Computed values

In2Ir in Fddd, orthorhombic, -2.25% uniaxial strain along [100] by PBEsol -> average volume per atom 19.5 Å³ per atom
Sn4Mn4YLa2 in Immm, orthorhombic, at 6 GPa by r²SCAN (remark: not the ground state) -> average volume per atom 22.3 Å³ per atom
VSe in P63/mmc, hexagonal by HSE06 (remark: not the ground state) -> average volume per atom 19.4 Å³ per atom; vs measured: volume = 16.59 Å³/atom (diffraction)
CsCl-type MgO, at 4 GPa by optB88-vdW -> average volume per atom 9.2 Å³ per atom; vs measured: MgO (Fm-3m) at ambient pressure: volume = 9.28 Å³/atom (77 K, diffraction)
CsHBr2 in I4/mcm, tetragonal by WC -> average volume per atom 33.2 Å³ per atom
Hg2PbTe3 in P-3m1, trigonal by HSE06 -> average volume per atom 29.9 Å³ per atom
MoW2Se6 in P-6m2, hexagonal, -0.75% biaxial strain in the (0001) plane by PET-MAD-S 1.6+D3(BJ) (machine-learned potential) -> average volume per atom 20.9 Å³ per atom
Ti4CoAu8Al3 in P4/mmm, at 8 GPa by PBEsol -> average volume per atom 15.2 Å³ per atom
Ba4SbTe2Cl in I4/mmm, tetragonal by vdW-DF-cx -> average volume per atom 40.8 Å³ per atom
SnNiPd2 in P4/nmm, tetragonal by HSE06 -> average volume per atom 14.8 Å³ per atom
Ag5Se2Cl in C2/m, monoclinic, +2.4% biaxial strain in the (001) plane by r²SCAN -> average volume per atom 21.8 Å³ per atom
PdFeS2 in P-6m2, hexagonal by r²SCAN (remark: doubtful) -> average volume per atom 16.0 Å³ per atom
HgBaAsF in P4/nmm, tetragonal by HSE06 -> average volume per atom 23.4 Å³ per atom
Al4IrCo2 in R-3m, rhombohedral by optPBE-vdW -> average volume per atom 13.8 Å³ per atom
Na2BaGeSSe3 in Cmm2, orthorhombic by PET-OMAD-S (machine-learned potential) -> average volume per atom 25.7 Å³ per atom
B2 FeSi, -1% uniaxial strain along [001] by HSE06 -> average volume per atom 9.9 Å³ per atom